Simulation summary

hcp Ru (space group #194), (0001)-oriented surface, slab thickness = 4.3 Å by PBE => density of states within about 0.2 eV of the Fermi level 1.397 states/eV per atom
Sn2Mn (space group #140), (101)-oriented surface, slab thickness = 10.3 Å by r2SCAN => magnetic moment 0.97 μB per atom
Mg2CaSb2 (space group #164), (0001)-oriented surface, slab thickness = 15.2 Å by RPBE => theoretical band gap 1.22 eV
CrVAs2 (space group #26), (010)-oriented surface, slab thickness = 12.3 Å by r2SCAN => mean distance to the nearest neighbour 2.366 Å, distance between the film's outermost nuclei 10.51 Å, shortest distance between two atoms 2.294 Å
RuMo (space group #187), (11-20)-oriented surface, slab thickness = 4.1 Å by LDA => density of states within about 0.2 eV of the Fermi level 1.352 states/eV per atom
MoTe2, As_Te in a sheet, As doping level: 12.5% by r2SCAN (remark: doubtful) => net spin moment of the cell 1 μB
ordered Hf0.5Zr0.5Si (space group #11) by PET-MAD-S 1.6 (machine-learned potential) => formation energy -0.92 eV per atom
ordered Zn0.5Cd0.5O (space group #115) by PBE => bulk modulus 109 GPa
LiAuF6 (space group R-3), Ni substituting for Au, 1 in 4 by PBEsol+U => net spin moment of the cell 1 μB, largest spin moment on one atom 0.113 μB
Mg2RbAsSe (space group #119), neutral V_As, -1% biaxial strain in the (001) plane of the ordered structure, 25-atom supercell by r2SCAN => net spin moment of the cell 1 μB, largest spin moment on one atom 0.048 μB
InAlGa8As10 (space group #81) by PBEsol => volume 23.5 Å³ per atom
PbSiGe2 (space group #115), neutral F_i, 32-site supercell, all Δμ = 0 relative to the elemental phases by PBEsol => formation energy -2.18 eV
SnZrSe3Te (space group #156), In_Sn, 1 of 4 replaced by rev-vdW-DF2 => density of states within about 0.4 eV of the Fermi level 0.280 states/eV per atom
ZnCd2Te3 (space group #44), (010)-oriented surface, slab thickness = 6.7 Å by optB88-vdW => electron affinity 3.58 eV
orthorhombic perovskite TaNaO3 (space group #62) by PBEsol => volume 11.8 Å³ per atom; vs observed: volume 11.74 Å³/atom (diffraction)
ordered Ga0.8Al0.2P (space group #160), (11-20)-oriented surface, slab thickness = 5.7 Å by LDA => electron affinity 5.35 eV
BiMgLi2 (space group #123), Sb_Bi, 1 of 8 replaced by r2SCAN => lattice constant a 4.340 Å, lattice constant c 4.399 Å, mean distance from the doped site to its 12 nearest neighbours 3.050 Å, change in volume per atom -0.847 %
Ti2SrBaO6 (space group #8), neutral V_O (site 2 of 4), periodic cell with 30 atoms by PBEsol => mean outward shift of the defect site's first shell of neighbours 0.171 Å, largest shift of a host atom 0.246 Å
Sn4Pt (space group #68), (001)-oriented surface, slab thickness = 6.4 Å by PBEsol => surface energy 0.76 J/m²
PtIrSi2 (space group #31) by PBEsol => density of states within about 0.4 eV of the Fermi level 0.150 states/eV per atom
YNbO4 (space group P2/c), (001) surface, 10.5 Å film by LDA => ionization energy 7.26 eV
Tl2FeGeTe4 (space group I-42m), (100) surface, 4.1 Å film by PBE (remark: doubtful: it includes the strain energy of another functional's geometry) => surface energy 0.20 J/m²
La3Sc (space group Imm2), (100) surface, 5.4 Å film by PBEsol => surface energy 0.95 J/m²
beta-Li3Sb, (110)-oriented surface, slab thickness = 6.9 Å by PBE (remark: doubtful: it includes the strain energy of another functional's geometry) => surface energy 0.58 J/m²
orthorhombic MgGeN2 (space group Pna21), (010) surface, 13.3 Å film by PBE => ionization energy 5.48 eV
ScBaO2F (space group #123) by SevenNet-l3i5 (machine-learned potential) => volume 14.9 Å³ per atom
ordered Si0.5Ge0.5O2 (space group #186) by rigid-ion Morse (force field) (remark: doubtful: the cell and its end members may not have kept one structure) => energy of mixing from SiO2 and GeO2 in the P63/mmc structure 6.318 meV/atom
AlGa2InO6 (space group #146), neutral In_Al, 40-site supercell, all Δμ = 0 relative to the elemental phases by r2SCAN => formation energy 4.32 eV
Te11Se (space group #1), neutral O_i, periodic cell with 36 atoms by r2SCAN => theoretical widest gap near the Fermi level 0.376 eV, theoretical gap between filled and empty levels 0.376 eV
Mg3H2Cl4, (100) slab, ~7 Å thick, indexed on the ordered crystal's axes, outermost Cl replaced by F by HSE06@PBE => theoretical smallest direct gap 5.952 eV
Nb2O5 (space group #59), (010)-oriented surface, slab thickness = 12.9 Å by PET-OMat-S (machine-learned potential) => surface energy 0.59 J/m²
δ′-NbN (space group P63/mmc) by r2SCAN+rVV10 => density of states within about 0.2 eV of the Fermi level 0.180 states/eV per atom, mean Fermi velocity 4.571 10⁵ m/s